[PBE] LiAgF2 [I-42d]: computed smallest direct gap = 1.389 eV
[r2SCAN] TaW2MoS8 [P-6m2]: computed band gap = 0.00 eV
[PET-OMat-S (machine-learned potential)] Mo3Co3Ge2Si [P-6]: volume = 13.2 Å³/atom
[SevenNet-l3i5 (machine-learned potential)] Sr2PtTeO6 [C2/m]: volume = 16.6 Å³/atom
[PBEsol] PtGe [F-43m]: density of states within about 0.2 eV of the Fermi level = 0.424 states/eV per atom, mean Fermi velocity = 9.453 10⁵ m/s
[SevenNet-0 (machine-learned potential)] W2NbSi6 [Fmmm]: shear modulus (Hill average) = 62.45 GPa, Young's modulus (Hill average) = 170.0 GPa
[MACE-MPA-0 (machine-learned potential)] BaSrGa2As2 [Pm]: formation energy = -0.72 eV/atom
[rVV10] Zr2SnMoSe8 [P2/m]: density of states within about 0.4 eV of the Fermi level = 0.411 states/eV per atom
[LDA] AlGaO3 [R32]: computed band gap = 4.33 eV; vs experiment: AlGaO3 (alloy, R-3c): band gap 6.45 eV (film, XPS energy-loss onset)
[LDA] Mn3NiN [Pm-3m]: density of states within about 0.2 eV of the Fermi level = 1.158 states/eV per atom
[PBE] MnRuPt3Ni3 [P4mm]: computed band gap = 0.00 eV
[PBE] C2SiN4 [Cc]: shortest distance from N to its first shell of neighbours = 1.302 Å, longest distance from N to its first shell of neighbours = 1.568 Å
[PBE] L12 MnNi3 [Pm-3m], -2% [111] uniaxial strain: density of states within about 0.2 eV of the Fermi level = 1.021 states/eV per atom, spin polarisation near the Fermi level = 2.57 %, largest spin moment on one atom = 3.210 μB, energy relative to the unstrained cell = 4.628 meV/atom, uniaxial stress, positive in tension = -6.572 GPa; vs experiment: unstrained MnNi3 (Pm-3m): ordered moment 3.18 μB (for Mn, ordered alloy, average Mn moment)
[PBE] BaS [F-43m]: computed band gap = 2.75 eV; vs experiment: BaS (Fm-3m): band gap 3.78 eV
[PBEsol] wurtzite ZnTe: shear modulus (Hill average) = 23.57 GPa, Young's modulus (Hill average) = 61.40 GPa, elastic constant C11 = 85.87 GPa, elastic constant C12 = 39.09 GPa, elastic constant C13 = 28.77 GPa; vs experiment: ZnTe (F-43m): shear modulus 23.5 GPa, Young's modulus 60 GPa (polycrystal, 298 K)
[PBE] SnGeSb4Te8, sheet, -1% uniaxial strain along a shortest lattice vector: lattice constant a = 4.279 Å, lattice constant b = 7.525 Å, mean distance to the nearest neighbour = 3.018 Å, height between the outermost atoms = 11.06 Å, shortest distance from Sb to its first shell of neighbours = 2.992 Å, longest distance from Sb to its first shell of neighbours = 3.247 Å
[AM05] Pt2CoPdGe2Si2 [Pm]: density of states within about 0.2 eV of the Fermi level = 0.295 states/eV per atom
[LDA] PbTi2SnO6 [P4/mmm]: formation energy = -2.63 eV/atom
[WC] InGaAlN3 [Cm]: mean electron effective mass = 0.16 m_e
[HSE06@PBE] Mg2CdGe3O6 [Cm], under 6 GPa: computed band gap = 1.79 eV
[optB88-vdW] ZrSiC2 [R3m]: computed smallest direct gap = 1.024 eV
[PBEsol] CaCu5-type LaCo5 [P6/mmm], under 12 GPa: lattice constant a = 4.785 Å, lattice constant c = 3.880 Å, density = 9.359 g/cm³, mean distance to the nearest neighbour = 2.445 Å, shortest distance from Co to its first shell of neighbours = 2.382 Å, longest distance from Co to its first shell of neighbours = 2.392 Å; vs experiment: LaCo5 (P6/mmm) at ambient pressure: a = 5.105, c = 3.966 Å, density 8.03 g/cm³ (approximate)
[PBE] cubic LaAlO3 [Pm-3m], (001)-plane biaxial strain: +2.4% (remark: without LO-TO splitting): highest zone-center phonon frequency = 709 cm-1
[rev-vdW-DF2] Ge4SSe3 [Pm], (001)-plane biaxial strain: -1%: mean electron effective mass = 0.24 m_e
[PBEsol] GeSiN2O [Cm], -2.4% uniaxial strain along [001]: computed smallest direct gap = 3.639 eV
[PBE] ScYAlN3 [I4mm]: computed smallest direct gap = 0.598 eV
[PBE+rVV10L] SnGe [P3m1]: density of states within about 0.2 eV of the Fermi level = 0.117 states/eV per atom
[GFN1-xTB (tight binding)] InGa3AlN5 [R3m]: elastic Debye temperature = 416.2 K
[SevenNet-l3i5 (machine-learned potential)] InAl5 [C2/m], +3% [001] uniaxial strain: volume = 18.5 Å³/atom
[PET-MAD-S 1.6 (machine-learned potential)] ZnAlGaSe4 [I-4]: volume = 24.2 Å³/atom
[HSE06@PBE] HfZrSi2O8 [I-4m2], -1.6% [100] uniaxial strain: computed smallest direct gap = 7.505 eV
[PET-OMAD-S (machine-learned potential)] tiemannite (HgSe), (001)-plane biaxial strain: +4.5%: energy relative to the unstrained cell = 11.61 meV/atom, mean in-plane stress, positive in tension = 1.421 GPa